When MgHg$_3$O$_4$ (Cmmm, orthorhombic) is calculated with EV93, the DOS within ~0.2 eV of E$_F$ is 0.117 states/eV per atom.
When Y3Ru2Au (P4/mmm) is calculated with HSE06 hybrid DFT, the DOS within ~0.2 eV of E$_F$ is 0.348 states/eV per atom.
When Rh$_3$Ag$_2$Sb (P-3m1, trigonal) (-2.4% (0001) biaxial strain) is calculated with DFT-LDA, the DOS within ~0.2 eV of E$_F$ is 0.857 states/eV per atom.
When NbRuZn$_2$ (P4/mmm, tetragonal) is calculated with DFT-LDA, the DOS within ~0.2 eV of E$_F$ is 0.665 states/eV per atom and the average band velocity magnitude at E$_F$ is 5.014 10⁵ m/s.
When Sn$_3$InO (Pm-3m, cubic) (+1% (001) biaxial strain) is calculated with r2SCAN meta-GGA, the DOS within ~0.2 eV of E$_F$ is 0.386 states/eV per atom, the strain energy is 1.451 meV/atom and the mean biaxial stress (tension positive) is 1.039 GPa.
We ran r2SCAN meta-GGA on Sc$_3$GeTe$_2$ (P-3m1, trigonal) (lattice fixed to that of Y$_3$GeTe$_2$) and found that its DOS within ~0.2 eV of E$_F$ is 0.596 states/eV per atom, its isotropically averaged Drude plasma energy is 2.799 eV, its in-plane Drude plasma frequency is 2.916 eV, its Drude plasma frequency for light polarized along c is 2.548 eV, its bulk resistivity × MFP, directional mean is 24.97 10⁻¹⁶ Ω m² and its ρλ figure of merit for basal-plane transport is 23.35 10⁻¹⁶ Ω m².
When La$_3$YBi$_4$ (Cmmm, orthorhombic) is calculated with vdW-DF2, the DOS within ~0.2 eV of E$_F$ is 0.091 states/eV per atom.
When Heusler ScPd$_2$Sn (Fm-3m, cubic) is calculated with rev-vdW-DF2, the DOS within ~0.2 eV of E$_F$ is 0.504 states/eV per atom and the average band velocity magnitude at E$_F$ is 4.882 10⁵ m/s.
When La$_2$RuGe (Amm2, orthorhombic) is calculated with HSE06 hybrid DFT, the DOS within ~0.2 eV of E$_F$ is 0.311 states/eV per atom, the average band velocity magnitude at E$_F$ is 4.493 10⁵ m/s, the G$_H$ is 23.01 GPa, the VRH Young's modulus is 61.66 GPa, the Poisson's ratio (Voigt–Reuss–Hill average) is 0.340 and the longitudinal sound speed in the polycrystalline material is 3.586 km/s.
We ran r2SCAN meta-GGA on MgScSi$_2$ (P4/mmm, tetragonal) (lattice fixed to that of MgScGe$_2$) and found that its DOS within ~0.2 eV of E$_F$ is 0.477 states/eV per atom, its isotropically averaged Drude plasma energy is 6.856 eV, its in-plane Drude plasma frequency is 7.381 eV, its Drude plasma frequency for light polarized along c is 5.660 eV, its bulk resistivity × MFP, directional mean is 9.134 10⁻¹⁶ Ω m² and its ρλ figure of merit for basal-plane transport is 8.016 10⁻¹⁶ Ω m².
When BaMgIn$_3$ (I4mm, tetragonal) is calculated with HSE06 hybrid DFT, the DOS within ~0.2 eV of E$_F$ is 0.254 states/eV per atom.
When L12 ZrIr$_3$ is calculated with r2SCAN+SOC, the DOS within ~0.2 eV of E$_F$ is 0.662 states/eV per atom.
When CsCl-type LiHg (Pm-3m) is calculated with DFT-LDA, the DOS within ~0.2 eV of E$_F$ is 0.287 states/eV per atom and the average band velocity magnitude at E$_F$ is 12.20 10⁵ m/s.
We ran TM on SrSnP (P4/nmm, tetragonal) and found that its DOS within ~0.2 eV of E$_F$ is 0.262 states/eV per atom.
When ReRh2 (Cmcm) (+2% biaxial strain in the (010) plane) is calculated with HSE06 hybrid DFT, the DOS within ~0.2 eV of E$_F$ is 0.480 states/eV per atom, the strain energy is 23.14 meV/atom and the mean biaxial stress (tension positive) is 13.07 GPa.
When RuCuZn (P4/nmm) (on the lattice of RuCuAl) is calculated with DFT-LDA, the DOS within ~0.2 eV of E$_F$ is 0.300 states/eV per atom.
We ran WC on B2 CoSi (-2.25% biaxial strain in (001), no Poisson relaxation) and found that its DOS within ~0.2 eV of E$_F$ is 0.830 states/eV per atom, its average band velocity magnitude at E$_F$ is 2.779 10⁵ m/s, its electron spin polarization in an energy window around E$_F$ is -47.76 % and its maximum spin magnetic moment on a single atom is 0.428 Bohr magnetons.
We ran LAK on TiNbRu$_4$Al$_2$ (P4/mmm, tetragonal) and found that its DOS within ~0.2 eV of E$_F$ is 0.629 states/eV per atom.
We ran DFT (PBEsol) on Na$_2$NiZnO$_4$ (P2/m, monoclinic) (+1.2% [100] uniaxial strain) and found that its DOS within ~0.2 eV of E$_F$ is 0.358 states/eV per atom, its strain energy is 0.753 meV/atom and its σ$_{uniaxial}$ (tensile > 0) is 2.087 GPa.
When TaZr$_3$Mo$_3$Al (R3, rhombohedral) is calculated with vdW-DF2, the DOS within ~0.2 eV of E$_F$ is 1.103 states/eV per atom.
When Ga$_3$AlPBi$_3$ (Pmm2, orthorhombic) is calculated with DFT-LDA, the DOS within ~0.2 eV of E$_F$ is 0.079 states/eV per atom.
When NaMnSb (P4/nmm, tetragonal) is calculated with PBEsol+SOC (remark: not the ground state), the DOS within ~0.2 eV of E$_F$ is 0.659 states/eV per atom, the maximum spin magnetic moment on a single atom is 3.756 Bohr magnetons and the maximum absolute m$_{orb}$ over all atomic sites is 0.050 Bohr magnetons. As measured, NaMnSb (P4/nmm) has an ordered moment of 4.08 μB (powder, for Mn, 24 K, neutron diffraction).
We ran HSE12s on LaAuGa6 (P4/mmm) (at 5 GPa) and found that its DOS within ~0.2 eV of E$_F$ is 0.180 states/eV per atom.
When Hf$_3$ZrC$_4$ (Pm-3m, cubic) is calculated with DFT (PBEsol), the DOS within ~0.2 eV of E$_F$ is 0.131 states/eV per atom.
When VRu (Cmmm) is calculated with HSE06 hybrid DFT, the DOS within ~0.2 eV of E$_F$ is 0.847 states/eV per atom and the average band velocity magnitude at E$_F$ is 3.718 10⁵ m/s.
We ran M11-L on GaB$_3$As$_3$Sb (Cm, monoclinic) and found that its DOS within ~0.2 eV of E$_F$ is 0.044 states/eV per atom.
We ran HSE03 on Ag$_8$Al (I4/mmm, tetragonal) and found that its DOS within ~0.2 eV of E$_F$ is 0.245 states/eV per atom.
When AuNiSb (F-43m) is calculated with DFT (PBEsol), the DOS within ~0.2 eV of E$_F$ is 0.530 states/eV per atom, the average band velocity magnitude at E$_F$ is 7.447 10⁵ m/s, the G$_H$ is 22.65 GPa, the VRH Young's modulus is 64.16 GPa, the elastic stiffness coefficient c$_{11}$ is 161.9 GPa and the elastic stiffness coefficient c$_{12}$ is 110.9 GPa.
We ran DFT (PBEsol) on CuInGe$_2$O$_6$ (R3, rhombohedral) and found that its DOS within ~0.2 eV of E$_F$ is 0.705 states/eV per atom, its G$_H$ is 86.48 GPa, its VRH Young's modulus is 221.7 GPa, its elastic stiffness coefficient c$_{11}$ is 338.8 GPa, its elastic stiffness coefficient c$_{12}$ is 147.1 GPa and its elastic stiffness coefficient c$_{13}$ is 91.16 GPa.
When monoclinic ordered Rb0.5K1.5N2F (Cm, No. 8) (at 5 GPa) is calculated with r2SCAN+SOC, the DOS within ~0.2 eV of E$_F$ is 0.403 states/eV per atom.
When Mo4Cu3Pt (Cmm2) is calculated with DFT (PBEsol), the DOS within ~0.2 eV of E$_F$ is 0.671 states/eV per atom.
When Zr$_3$CuAl$_3$Ge$_2$ (P-62m, hexagonal) is calculated with HSE06 hybrid DFT (remark: doubtful: the average over energy may be far from the value at the Fermi level itself, and can even change the other way), the DOS within ~0.2 eV of E$_F$ is 0.210 states/eV per atom.